With r2SCAN, we obtain for rutile SnO2 (-2% isotropic strain within the (110) plane) an atomic volume of 11.8 Å^3/atom. Measurements on unstrained SnO2 (P42/mnm) find a volume of 11.91 Å³/atom (diffraction).
Calculations on B1 In3 N3 P1 (space group P3m1) (-1% isotropic strain within the (11-20) plane) with HSE06 yield an atomic volume of 14.5 Å^3/atom.
With HSE06, we obtain for Mo1 S2 (space group P42/mnm) an atomic volume of 17.9 Å^3/atom. As measured, Mo1 S2 (R3m) has a volume of 17.68 Å³/atom (diffraction).
With MS2, we obtain for Al1 Hf1 Li1 Pd1 (space group F-43m) an atomic volume of 15.5 Å^3/atom.
With r2SCAN, we obtain for LT-TiPtGe (uniaxial [111] strain of +2%) an atomic volume of 17.7 Å^3/atom.
Calculations on Mg1 Ta1 Ti2 (space group Cmmm) with r2SCAN yield an atomic volume of 18.5 Å^3/atom.
Calculations on Bi2 In4 P1 Sb1 (space group I-4) with MACE-MPA-0 (machine-learned potential) yield an atomic volume of 35.0 Å^3/atom.
With BEEF-vdW, we obtain for Ca1 Cu1 (space group Cmcm) an atomic volume of 24.7 Å^3/atom.
Calculations on Si3 Sn1 (space group R3m) with HISS yield an atomic volume of 23.2 Å^3/atom.
Calculations on antiperovskite Y3AlC with r2SCAN yield an atomic volume of 23.3 Å^3/atom.
Calculations on Ba2 Cd1 Mg1 Se6 Zn2 (space group C2/m) (-0.8% isotropic strain within the (010) plane) with PET-MAD-S 1.6 (machine-learned potential) yield an atomic volume of 25.4 Å^3/atom.
Calculations on CoMn (space group Pm-3m) with r2SCAN yield an atomic volume of 11.5 Å^3/atom.
With GFN1-xTB (tight binding), we obtain for 6H-SiC (space group P63mc) (at 2.5 GPa) an atomic volume of 11.2 Å^3/atom. When SiC (6-layer polytype, P63mc) at ambient pressure is measured, the volume is 10.36 Å³/atom (diffraction).
Calculations on ReMoS3Te (space group P3m1) with HSE06+D3(BJ) yield an atomic volume of 17.7 Å^3/atom.
Calculations on GaAl3N4 (space group P-43m) (at 10 GPa) with r2SCAN yield an atomic volume of 10.2 Å^3/atom.
Calculations on Ag2Pd2Al3 (space group Imm2) with r2SCAN yield an atomic volume of 15.4 Å^3/atom.
With rVV10, we obtain for PoTe3Cl4 (space group Cm) an atomic volume of 30.3 Å^3/atom.
With PBEsol, we obtain for Ba2 O6 Sm1 Zr1 (space group C2/m) an atomic volume of 15.4 Å^3/atom.
Calculations on Ni1 Pd2 Sc6 Zn3 (space group Cmmm) with BEEF-vdW yield an atomic volume of 18.3 Å^3/atom.
With MACE-MPA-0 (machine-learned potential), we obtain for Hf1 Ti3 Zn4 (space group P4/mmm) an atomic volume of 16.1 Å^3/atom.
Calculations on As4 Mo1 Ta1 W2 (space group Amm2) with PBEsol yield an atomic volume of 16.1 Å^3/atom.
With r2SCAN, we obtain for Ca3Y2LuRh6 (space group Cmmm) an atomic volume of 19.6 Å^3/atom.
With r2SCAN+SOC, we obtain for Tl2HSCl (space group P4mm) an atomic volume of 25.0 Å^3/atom.
Calculations on Co1 Ru1 Si3 V1 (space group R3m) (+2% isotropic strain within the (0001) plane) with HISS yield an atomic volume of 14.0 Å^3/atom.